DFT results

NbSe$_2$ [P6$_3$/mmc, #194], two-dimensional crystal, 1-layer-thick film | PBE+D3(BJ) | density of states within about 0.2 eV of the Fermi energy 0.691 states/eV per atom
Cd$_3$ZnSe$_2$Te$_2$ [P3m1, #156] | PET-OMat-S+D3(BJ) (machine-learned potential) | formation energy per atom -0.42 eV/atom
SiC [P$\bar{6}$m2, #187], two-dimensional crystal, 1-layer-thick film | LAK | E$_{vac}$ − E$_{VBM}$ 5.15 eV [experiment: SiC (phase not stated): ionisation energy 6.46 eV (p-type; sum of electron affinity and band gap)]
TiTaC$_2$ [P4/mmm, #123], (110) slab, t$_{film}$ = 4.4 Å | r²SCAN | calculated E$_{gap}$ 0.00 eV
CdSnP2 [R3m], (11-20) surface, 8.3 Å film | GGA-PBEsol | calculated minimum direct energy gap 0.611 eV [experiment: bulk CdSnP2 (chalcopyrite, I-42d): band gap 1.17 eV (298 K, direct)]
MoW$_2$O$_9$ [Cmmm, #65] | PET-MAD-S 1.6 (machine-learned potential) | atomic volume 14.9 A^3/atom
ZnPS$_3$ [C2/m, #12], Se-on-S substitution (SeS) (site 1 of 2), 1 out of 18 | rev-vdW-DF2 | calculated widest gap in the density of states around E$_F$ 1.812 eV | calculated E$_{LUMO}$ − E$_{HOMO}$ 1.812 eV [experiment: undoped ZnPS3 (C2/m): band gap 3.5 eV]
MgCdZnO3 [P3m1] | MACE-MPA-0+D3(BJ) (machine-learned potential) | bulk elastic modulus 110 GPa
In$_3$Al$_2$GaN$_6$ [Cm, #8] | PBEsol+D3 | electron effective mass 0.12 m_e
ordered Cd$_{0.75}$Zn$_{0.25}$Te [P$\bar{4}$3m, #215] | PBE+D3(BJ) (remark: doubtful: it includes the strain energy of another functional's geometry) | formation energy per atom -0.36 eV/atom
Ag$_6$InSn [P4/mmm, #123], neutral In vacancy (VIn), 32-atom supercell, referenced to the pure elements | PET-MAD-S 1.6 (machine-learned potential) | E$_{form}$ 1.13 eV
ordered In$_{0.5}$Al$_{0.5}$Sb [R3m, #160], (11$\bar{2}$0) slab, t$_{film}$ = 6.8 Å | GGA-PBE | surface energy per unit area 0.45 J/m²
NaLiSe [F$\bar{4}$3m, #216] | SevenNet-l3i5 (machine-learned potential) (remark: without LO-TO splitting) | top zone-centre optical mode 233 cm⁻¹
MgCd2Se3 [P3m1] | GGA-PBE | calculated widest gap in the density of states around E$_F$ 0.948 eV | calculated E$_{LUMO}$ − E$_{HOMO}$ 0.948 eV
rutile RuO$_2$, (001) slab, t$_{film}$ = 4.7 Å | GGA-PBE | electron work function 4.50 eV [experiment: RuO2 (P42/mnm): work function 5.1 eV]
YScTa$_2$O$_8$ [P2, #3], neutral O vacancy (VO) (next to 2 Ta and 1 Y), 24-atom supercell, referenced to the pure elements | MACE-MPA-0 (machine-learned potential) | E$_{form}$ 6.28 eV